Simulation summary

[PBEsol] Au1 Cu8 (I4/mmm): enthalpy of formation = -0.01 eV per atom
[PBEsol] Pt1 U1 (Cmcm), (001) face, 7.9 Å film: E_vac − EF = 3.78 eV
[LDA] Ir1 Pt2, thin (10-10)-oriented layer, about 12 Å thick ({211} on the underlying cubic axes): DOS within ~0.2 eV of EF = 1.571 states/eV per atom
[PBEsol] Ga2 In1 Sn1 (P4/nmm), (100) face, 4.9 Å film: mean nearest-neighbour (NN) spacing = 2.878 Å, slab thickness between the outermost nuclei = 3.103 Å, smallest interatomic separation = 2.750 Å
[PET-OMat-S (machine-learned potential)] Al3 In2 Pd1 Y3 (P31m), neutral hydrogen interstitial defect (H_{i}), 27-atom cell, from the pure elements: energy of formation = -0.06 eV
[LDA] Hf2 Se6 Zr1 (P-31m): harmonic mean of the directional hole effective masses = 0.282 m_e
[vdW-DF-C09] Al3 Ir1 (P63/mmc): DOS within ~0.4 eV of EF = 0.225 states/eV per atom
[r2SCAN] Co1 Pt1 W2 (I4/mmm), neutral tungsten on the platinum site (WPt), 36-atom cell: mean outward relaxation of the nearest neighbours around the defect = 0.011 Å, largest atomic shift in the host crystal = 0.047 Å
[PBEsol] TaNi4Al5 (P4/mmm): volume = 12.6 A^3/atom
[HSE06] Pb5S2Te3 (C2/m), Bi substituting for Te (site 1 of 2), 1 in 9 (remark: doubtful: it includes the strain energy of another functional's geometry): substitution energy E_sub = 1.91 eV
[r2SCAN] Au2 Pd7 (P-31m): DOS within ~0.4 eV of EF = 1.368 states/eV per atom
[rVV10] Al1 Ba1 Mg1 Pt2 (I-4m2), (100) face, 6.4 Å film (remark: doubtful: it includes the strain energy of another functional's geometry): surface energy per unit area = 1.06 J m⁻²
[PBEsol] Pb2 Se3 Tl2 (P-1), lead-site antimony (SbPb), 1 in 8: substitution energy E_sub = 0.91 eV
[MACE-MPA-0 (machine-learned potential)] Cd1 Hg1 O1 Se1 (Pca21), (100) face, 10.0 Å film: surface energy per unit area = 0.29 J m⁻²
[vdW-DF-C09] In2 N3 Sc1 (Immm), neutral scandium-site vacancy (VSc), 30-atom cell (remark: doubtful): net spin magnetic moment per cell = 0.266 Bohr magnetons, maximum spin magnetic moment on a single atom = 0.032 Bohr magnetons
[WC] Fe2CoGe (F-43m), Rh substituting for Fe (next to 4 Fe and 4 Ge), 1 in 16: DOS within ~0.4 eV of EF = 0.648 states/eV per atom, electron spin polarization in an energy window around EF = -11.64 %, net spin magnetic moment per cell = 40.79 Bohr magnetons, maximum spin magnetic moment on a single atom = 2.631 Bohr magnetons
[r2SCAN+rVV10] B2 Ta1 (I41/amd), (100) face, 6.4 Å film: DOS within ~0.2 eV of EF = 0.169 states/eV per atom
[HSE06] In7 N1 P6 (Cm), phosphorus-site arsenic (AsP) (site 3 of 3), 1 in 12: substitution energy E_sub = 0.01 eV
[PBEsol] Co2 P2 Y1 (P4/nmm): B0 = 178 GPa
[HSE06] Li2 O3 Zr1 (Cmmm): computed VBM–CBM gap = 5.16 eV [lab value: Li2 O3 Zr1 (C2/c): smallest direct gap 5.5 eV (powder, UV-vis diffuse reflectance)]
[r2SCAN] Ba2Pt5Si (I4mm), As substituting for Si, 1 in 4: DOS within ~0.4 eV of EF = 0.298 states/eV per atom
[HSE06] La5 N1 S4 (R-3m), (11-20) face, 7.9 Å film: E_vac − EF = 2.04 eV
[r2SCAN] Al3 Pd4 Ti1 (R-3m): lattice parameter a = 4.362 Å, cell length c = 21.27 Å
[HSE06] Al1 N6 Sc4 Y1 (P3m1), scandium-site tin (SnSc) (site 3 of 4), 25% Sn: computed max. energy gap near EF = 1.363 eV, computed highest occupied to lowest unoccupied eigenvalue gap = 0.000 eV